DFT results

Compound & Space group & Case & Method & Remark & Result & experimental value \\
\hline
Ca2GeO4 & Pnma & (100) surface & r2SCAN meta-GGA & - & ionization energy 4.77 eV & - \\
rhombohedral HfP2S6 & R3, #146 & - & r2SCAN+rVV10 & - & ρ_calc 3.43 g/cc; decomposition energy ΔEd (compound minus competing phases) -23 meV per atom; energy of cohesion 4.37 eV atom⁻¹ & - \\
triclinic Li3Se4 & P-1, #2 & - & r2SCAN+rVV10 with the gap of HSE06, with independent particles & - & 193 nm k value of the film 1.02; Re(ñ) of the film at 193 nm 2.15 & - \\
Cu2Be9SnTe12 & P-42m & - & r2SCAN meta-GGA & - & total magnetic moment per atom 0.00 μB/atom & - \\
monoclinic Hg2TeF5 & C2, #5 & - & r2SCAN+rVV10 & - & formation energy per atom -1.75 eV atom⁻¹ & - \\
TlNi18Al6TaO30 & R-3 & temperature: 300 & Boltzmann equation in PET-OMat, on a structure that the potential relaxed and DFT didn't & - & relative coherence contribution to the lattice thermal conductivity at 300 K (BTE, machine-learned potential) 45.31 %; proportion of heat-carrying phonon scattering due to 4-phonon interactions at 300 K (Peierls-Boltzmann equation, machine-learning force field) 11.5 %; phonon MFP at 50% of cumulative κL at 300 K from the Boltzmann transport equation with an MLIP 10.4 nm; phonon thermal conductivity along a at 300 K from the BTE with MLIP force constants 1.81 W/mK; MLIP-based phonon thermal conductivity in the b direction at 300 K from Boltzmann transport theory 1.81 W/mK; κL along c at 300 K (MLIP-BTE) 2.09 W/mK & - \\
Nb3V3O8 & P21/m & - & r2SCAN+U & - & FM stabilisation energy against the most favourable competing order -85 meV per magnetic atom & - \\
NaMgCl3 & Pnma & (010) surface & r2SCAN meta-GGA & - & E_surf 0.28 J m-2 & - \\
ZnAl2C2 & I-42d & - & r2SCAN meta-GGA & - & ρ_calc 4.09 g/cc; energy of cohesion 4.59 eV atom⁻¹ & - \\
orthorhombic MoScB4 & Pbam, #55 & - & r2SCAN meta-GGA & - & electronic dielectric permittivity εel (r2SCAN meta-GGA) 35.76 & - \\
Li3Hf3Ta2Co5Ge5 & R3m & - & r2SCAN+rVV10 & - & ρ_calc 10.54 g/cc; decomposition energy ΔEd (compound minus competing phases) 51 meV per atom; energy of cohesion 5.29 eV atom⁻¹ & - \\
rhombohedral ScCm7Mo6O30 & R-3, #148 & temperature: 300 & Boltzmann equation in r2SCAN+U & without scattering by spins & κl,avg at T = 300 K from r²SCAN+U 1.36 W/mK; minimum over directions of the lattice thermal conductivity κl at 300 K from Boltzmann transport using r2SCAN with a Hubbard U correction 1.30 W/mK; κ_lat anisotropy ratio (max/min) at 300 K from BTE calculations using r2SCAN with a Hubbard U correction 1.12 & - \\
orthorhombic Fe4Ba3Li2As6 & Fmmm, #69 & - & r2SCAN meta-GGA & - & calculated band gap Eg 0.00 eV & - \\
cubic TcNbTiHf & F-43m, #216 & - & DFT (PBEsol) & - & elastic shear modulus 32 GPa; modulus of elasticity in tension 89 GPa & - \\
monoclinic Nb2Ti4GaScO16 & P2, #3 & - & r2SCAN meta-GGA & - & bulk modulus B0 207 GPa & - \\
cubic TmCaS2 (100) surface & Fd-3m, #227 & - & r2SCAN meta-GGA & - & E_surf 0.64 J m-2 & - \\
fluorite-type barium dibromide & - & - & HSE06 hybrid DFT & - & calculated band gap Eg 5.72 eV & - \\
monoclinic Pt5Te4 & P21/c, #14 & - & r2SCAN meta-GGA & - & current spin polarization P (majority minus minority) 0.00 %; ħω_p (minimum over directions) 2.80 eV; free-carrier plasma frequency along the direction where it is highest 3.59 eV; ρ × λ 25.9 10⁻¹⁶ Ω m²; resistivity × electron MFP, best axis 22.0 10⁻¹⁶ Ω m²; (ρλ)_max (worst axis) 31.9 10⁻¹⁶ Ω m² & - \\
AgMgBe2AlTe5 & P1 & - & r2SCAN+rVV10 & - & mean atomic volume 27.4 Å3/atom & - \\
triclinic WTa2ZrTl2O11 & P-1, #2 & - & r2SCAN meta-GGA & - & formation energy per atom -2.65 eV atom⁻¹ & - \\
orthorhombic Al20Si4P15 & Pmma, #51 & wavelength: 555, thickness: 200 & r2SCAN meta-GGA & - & lowest plasma energy Ep over electric-field directions 0.01 eV; ratio of the second-largest to the largest principal plasma energy 0.92; reflectivity R(λ = 555 nm) 26 %; −ε′/ε″ (555 nm) 0.00; L* 58; red–green coordinate a* -3 & - \\
cubic W3Ni2Cs2O12 & P213, #198 & - & r2SCAN+U & - & bulk modulus B0 50 GPa & - \\
cubic Pt3ZnO4 & P-43n, #218 & - & r2SCAN meta-GGA & - & ρ_calc 12.59 g/cc; decomposition energy ΔEd (compound minus competing phases) 156 meV per atom; density of states at the Fermi level 0.32 per eV per atom & - \\
garnet-type In2Ca3Si3O12 & - & - & HSE06 hybrid DFT & - & calculated band gap Eg 5.67 eV & - \\
thortveitite-type YPS & - & - & HSE06 hybrid DFT & - & mean atomic volume 13.0 Å3/atom & volume = 12.92 Å³/atom (280 K, diffraction) \\
tetragonal Nb9Zr (501) surface & P4/m, #83 & - & r2SCAN meta-GGA & - & workfunction 3.71 eV & - \\
alpha-sodium aluminum dioxide & - & - & r2SCAN meta-GGA & - & ρ_calc 3.62 g/cc; decomposition energy ΔEd (compound minus competing phases) 29 meV per atom; energy of cohesion 5.37 eV atom⁻¹ & density = 3.61 g/cm³ (α-NaFeO2 type, high-pressure form, synthesised at 110 kbar and 900 C) \\
orthorhombic Cu2BaO4 & Fmmm, #69 & temperature: 300 & Boltzmann equation in PET-MAD, on a structure that the potential relaxed and DFT didn't & - & average lattice thermal conductivity at 300 K from the Boltzmann transport equation with a machine-learned potential 7.45 W/mK; lattice thermal conductivity (LTC) along the highest-LTC direction, MLFF-based BTE, 300 K 17.11 W/mK; lowest directional lattice thermal conductivity at 300 K from the Boltzmann transport equation with a machine-learning interatomic potential 2.26 W/mK; κph anisotropy ratio (max/min, 300 K, MLFF + BTE) 7.59; mean phonon thermal conductivity κph at 300 K for isotopically pure material (Boltzmann transport, machine-learned force field) 7.57 W/mK; phonon ⟨Γ/ω⟩ at 300 K (MLIP, BTE) 2.39 % & - \\
hexagonal AlSrSi & P-6m2, #187 & - & r2SCAN meta-GGA & - & formation energy per atom -0.47 eV atom⁻¹ & - \\
tetragonal Sc2PS & P4/mmm, #123 & - & r2SCAN meta-GGA & - & electrical resistivity of a square nanowire 8 nm wide at 300 K (r2SCAN) 25.3 μΩ cm & - \\
orthorhombic disilicon dinitride oxide & Cmc21, #36 & - & r2SCAN meta-GGA & - & DOS effective mass of electrons mde 0.46 m_0; DOS effective mass md* for holes 2.93 m_0; smallest splitting between the lowest and next conduction bands near the conduction band minimum 1.33 eV; lightest principal electron mass 0.44 m_0; heaviest principal electron mass 0.50 m_0; absolute CBM offset between spin channels 0.00 eV & - \\
trigonal Fe5Ge6Te6 & P-3m1, #164 & - & r2SCAN meta-GGA & the magnetic order is undecided & total magnetic moment per atom 0.67 μB/atom & - \\